| formula | symmetry | case | functional | remark | cell volume per atom [Å³ per atom] | experiment |
|---|---|---|---|---|---|---|
| NiPd3 | P4/nmm | - | DFT (PBEsol) | - | 13.6 | - |
| HgInAsS | R3m | - | r2SCAN meta-GGA | - | 27.4 | - |
| epsilon-tellurium tetraiodide | - | - | PET-MAD-S 1.6+D3(BJ) (machine-learned potential) | - | 41.9 | - |
| SnB2O3F2 | No. 157 | - | DFT-LDA | - | 9.7 | - |
| KAsNb2O6 | Amm2 | at 6 GPa | DFT (PBEsol) | - | 12.6 | - |
| Mg4ZnHgAs4 (magnesium zinc mercury arsenide) | No. 156 | - | DFT (PBEsol) | - | 20.6 | - |
| Ti2Co2SiGe | No. 11 | at p = 8 GPa | GAM | - | 12.5 | - |
| Ge8SiC7 | No. 156 | at p = 1 GPa | GFN1-xTB (tight binding) | - | 14.0 | - |
| MgMnF6 (magnesium manganese fluoride) | No. 148 | at p = 10 GPa | r2SCAN meta-GGA | - | 9.8 | - |
| RbNa5As2 (rubidium sodium arsenide) | No. 71 | biaxial ε_∥ = +1%, (010) plane | r2SCAN meta-GGA | - | 32.4 | - |
| Ti2NbMn3 intermetallic | No. 123 | - | SCAN | - | 13.3 | - |
| Ba2InSnAs (barium indium tin arsenide) | No. 11 | - | GAM | - | 37.9 | - |
| Mg2Zn5STe6 | No. 8 | - | HSE06 hybrid DFT | - | 28.7 | - |
| WMoSSe2Te | No. 156 | - | PET-MAD-S 1.6+D3(BJ) (machine-learned potential) | - | 21.0 | - |
| C12H18P2O5 | P1 | at 1.5 GPa | PET-OMat-S+D3(BJ) (machine-learned potential) | - | 8.3 | - |
| Cu2CdGeSe2Te2 | Fmm2 | -0.8% uniaxial strain along [100] | PET-OMat-S (machine-learned potential) | - | 26.5 | - |
| marcasite FeS2 | Pnnm | +1.2% uniaxial strain along [010] | PET-OMAD-S+D3(BJ) (machine-learned potential) | - | 12.8 | unstrained FeS2 (Pnnm): volume 13.61 Å³/atom (diffraction) |
| Fe8Pt intermetallic | No. 139 | magnetic ordering: ferromagnetic | r2SCAN meta-GGA | - | 12.2 | - |
| Mo4S6TeSe | P1 | - | GFN1-xTB (tight binding) | doubtful: it relaxed to a cell whose proportions differ from the given one's by over 8% | 18.3 | - |
| Ni6Ag2Sn4BiSb | P1 | - | DFT (PBEsol) | - | 17.3 | - |
| AgAuZnSiS4 | No. 82 | biaxial ε_∥ = -1%, (001) plane | PET-OMAD-S (machine-learned potential) | - | 19.9 | - |
| Hf5ZrSn2Ge (hafnium zirconium tin germanide) | No. 38 | under uniaxial strain of -1.2% in the [010] direction | r2SCAN meta-GGA | - | 21.1 | - |
| bromine | No. 12 | - | PBEsol+D3(BJ) | doubtful: it relaxed to a cell whose proportions differ from the given one's by over 8% | 29.1 | Br (Cmce): volume 31.89 Å³/atom (5 K, diffraction) |
| InGa6As6Sb | No. 160 | at p = 8 GPa | DFT (PBEsol) | - | 22.0 | - |
| Zn3HgS4 (zinc mercury sulfide) | No. 25 | - | HSE06 hybrid DFT | - | 21.3 | - |
| PbZnSSe | P2/m | - | r2SCAN meta-GGA | - | 23.2 | - |
| RbVN2 (rubidium vanadium nitride) | No. 227 | - | PET-MAD-S 1.6 (machine-learned potential) | - | 17.5 | - |
| PtAg3 intermetallic | No. 221 | - | EAM (force field) | - | 15.9 | - |
| Y4SeTe5 | No. 12 | biaxial ε_∥ = +1.2%, (010) plane | r2SCAN meta-GGA | - | 34.8 | - |
| Sr2AgHgBi2 intermetallic | No. 156 | biaxial ε_∥ = -0.75%, (0001) plane | DFT (PBEsol) | - | 30.2 | - |
| HfZrTiNi4As3P | Pm | -1% biaxial strain in the (001) plane | DFT (PBEsol) | - | 14.6 | - |
| KNa2Cl3 (potassium sodium chloride) | No. 164 | - | r2SCAN meta-GGA | - | 24.7 | - |